crystal & symmetry & case & measured & method & remark & result \\
\hline
Br$_{6}$CsPb$_{2}$Rb & P4/mmm, No. 123 & - & - & DFT (PBEsol) & - & volume 40.6 Å^3/atom \\
O$_{2}$SeSrZr & P4/mmm, No. 123 & - & - & SCAN & - & ΔH$_{f}$ -2.84 eV atom⁻¹ \\
ordered Hf$_{0.5}$Zr$_{0.5}$O$_{2}$ & P$\bar{4}$m2, No. 115 & +3.38% shear strain between [110] and [001] & - & PW91 & doubtful & reciprocal of the direction-averaged inverse hole effective mass 1.628 m_e \\
CaF2 & P42/mnm & - & CaF2 (Fm-3m): smallest direct gap = 12.1 eV (far-UV reflectance) & HSE06 hybrid DFT & - & calculated min. direct gap 8.837 eV \\
Mg$_{5}$O$_{6}$Zn & C2/m, No. 12 & +2% biaxial strain in the (001) plane & - & DFT (PBE) & - & calculated min. direct gap 3.391 eV \\
Cu$_{2}$S$_{3}$SeSnZn & P1, No. 1 & +1.2% uniaxial strain along [010] & - & DFT (PBEsol) & doubtful: the gap is so narrow that the bands may be crossed or inverted & calculated band gap 0.06 eV \\
WZ AlAs & - & +1% biaxial strain in the (0001) plane & unstrained AlAs (cubic, F-43m): band gap = 2.16 eV (indirect) & HSE06@PBE & - & calculated band gap 2.23 eV \\
HfZr4N5 & I4/m & +3.6% biaxial strain in the (100) plane, other dimensions held & - & MACE-MPA-0 (machine-learned potential) & - & elastic strain energy 51.99 meV per atom; average in-plane stress (σ$_{xx}$ + σ$_{yy}$)/2 (tensile > 0) 17.14 GPa \\
L12 Fe$_{3}$Ni & - & +0.5% uniaxial strain along [001] & - & DFT (PBE) & - & density of states within about 0.2 eV of the Fermi energy 1.291 states/eV per atom; Fermi-surface average of v$_{F}$ 2.785 10⁵ m/s; spin polarization near the Fermi level -4.44 %; max. atomic spin moment m$_{s}$ 2.121 μB \\
Hf$_{2}$S$_{2}$SeTe & - & two-dimensional crystal & - & rSCAN & - & electron affinity 4.98 eV \\
Ga$_{3}$O$_{6}$Sb & R3, No. 146 & - & - & SevenNet-l3i5+D3(BJ) (machine-learned potential) & - & volume 11.0 Å^3/atom \\
ferroelectric LiO$_{3}$Ta & - & -4.5% biaxial strain in the (0001) plane, other dimensions held & - & PET-OMat-S (machine-learned potential) & - & elastic strain energy 42.22 meV per atom; average in-plane stress (σ$_{xx}$ + σ$_{yy}$)/2 (tensile > 0) -15.46 GPa \\